Computed values

dysprosium vanadate (I4_1/a, tetragonal) by r2SCAN => mean atomic volume 11.7 Å³ per atom [experiment: DyVO4 (I41/amd): volume = 13.42 Å³/atom (diffraction)]
Be2Tm2O5 (P-1, triclinic), H interstitial by r²SCAN, against HSE06's band edges (remark: 4f levels left out) => donor ionization energy 1.89 eV, defect acceptor level above the valence band edge 3.79 eV, deepest defect transition level, from the nearer of the VBM and CBM 1.89 eV, defect formation energy of the +1 hydrogen interstitial at the valence band edge with respect to gaseous H2 -2.44 eV